DFT results

Crystal & Space group & System & Theory & Remark & Result & experimental value \\
\hline
cubic spinel zinc gallate & - & - & PBEsol & - & enthalpy of formation -1.89 eV per atom & - \\
Li2PbWO6 & P4/m, no. 83 & on the lattice of Li2GeWO6 & PBEsol & doubtful & hole eff. mass (directional harmonic avg.) 1.248 m_e & - \\
FePtNi2 & Pmm2, no. 25 & - & RPBE & - & enthalpy of formation -0.15 eV per atom & - \\
HfZrSn2Te8 & - & sheet & rSCAN & - & theoretical energy gap 0.00 eV & - \\
TiBiLa2O6 & R3, no. 146 & - & CHGNet 0.3.0 (machine-learned potential) & - & lowest zone-center optical phonon frequency (negative if imaginary) 83.71 cm-1 & - \\
CaGa2 & P6/mmm, no. 191 & started as P-3m1 & r2SCAN & doubtful: it includes the strain energy of another functional's geometry & enthalpy of formation -0.54 eV per atom & CaGa2 (P63/mmc): formation enthalpy = -116 kJ/mol (give or take 0.05, at 298 K, by liquid-gallium solution calorimetry) \\
Ba2PCl & R-3m, no. 166 & +4.5% uniaxial strain along [1-100], other dimensions held & PBE & - & lowest zone-center optical phonon frequency (negative if imaginary) 55.68 cm-1 & - \\
CsPbClBr2 & P4/mmm, no. 123 & -4.5% uniaxial strain along [100] & PBE & - & unit-cell edge length c 12.11 angstrom; density 4.423 g/cc; mean distance to the closest neighbouring atom 3.122 angstrom; shortest Br nearest-neighbour distance 2.806 angstrom; longest Br–neighbour distance in the first coordination sphere 3.048 angstrom; strain averaged over the two transverse directions 0.665 % & - \\
zinc metatitanate & Pna21, no. 33 & +1.5% biaxial strain in the (001) plane & HSEsol & - & theoretical energy gap 4.43 eV & unstrained ZnTiO3 (R-3): band gap = 3.06 eV \\
Nb4TiN5 & I4/mmm & +1% biaxial strain in the (100) plane & PBE & doubtful & density of states within about 0.2 eV of the Fermi energy 0.469 states/eV per atom & - \\
Li2InAlS4 & I-4 & - & PET-MAD-S 1.6 (machine-learned potential) & - & enthalpy of formation -1.33 eV per atom & - \\
PdAu7 & Cmmm, no. 65 & - & PET-OMAD-S (machine-learned potential) & - & bulk modulus K 167 GPa & - \\
ZrTiN2Br2 & Pmm2, no. 25 & - & LDA & - & lowest zone-center optical phonon frequency (negative if imaginary) 56.58 cm-1 & - \\
tantalum pentoxide & Pbam, no. 55 & - & PBE & without LO-TO splitting & maximum zone-center phonon frequency (no LO-TO splitting) 991 cm-1 & - \\
ZnMn5Ir2 & Amm2, no. 38 & on the lattice of MgMn5Ir2 & PBE & doubtful & density of states within about 0.2 eV of the Fermi energy 1.076 states/eV per atom; spin polarisation near the Fermi level -25.03 %; highest spin magnetic moment among all atomic sites 3.073 μ_B & - \\
YScGa4Al2N8 & I-4m2 & - & PBEsol & - & hole eff. mass (directional harmonic avg.) 1.481 m_e & - \\
Ba3HfTi2O9 & Pmm2, no. 25 & - & MACE-MPA-0 (machine-learned potential) & without LO-TO splitting & maximum zone-center phonon frequency (no LO-TO splitting) 731 cm-1 & - \\
Eu4SrBr10 & R-3m, no. 166 & - & PBE+U & - & enthalpy of formation -2.45 eV per atom & - \\
Pb2SnI6 & P-3m1, no. 164 & +3% biaxial strain in the (0001) plane & HSE06@PBE & - & theoretical energy gap 2.43 eV & - \\
Sr2HfSnO6 & P4/m & - & PBE & - & hole eff. mass (directional harmonic avg.) 1.157 m_e & - \\
FeCoPt & I4mm, no. 107 & - & PBEsol & - & average vF 2.978 10⁵ m/s; spin polarisation near the Fermi level -55.53 %; highest spin magnetic moment among all atomic sites 2.728 μ_B; isotropically averaged Drude plasma energy 6.011 eV; in-plane Drude plasma frequency 6.369 eV; Drude ħω_p (c-axis component) 5.224 eV & - \\
CdZn3S4 & P3m1, no. 156 & -1% biaxial strain in the (0001) plane & PW91 & - & conduction-band effective mass 0.16 m_e & - \\
Cd4SeTe3 & Pm, no. 6 & - & PBEsol & - & density 5.806 g/cc; mean distance to the closest neighbouring atom 2.723 angstrom; cell parameter a 7.391 angstrom; b 4.514 angstrom; unit-cell edge length c 7.813 angstrom; lattice angle β of the conventional cell 90.03 deg & - \\
ScAlN2 & R-3m, no. 166 & - & PBEsol & - & mean atomic volume 9.8 A^3/atom & - \\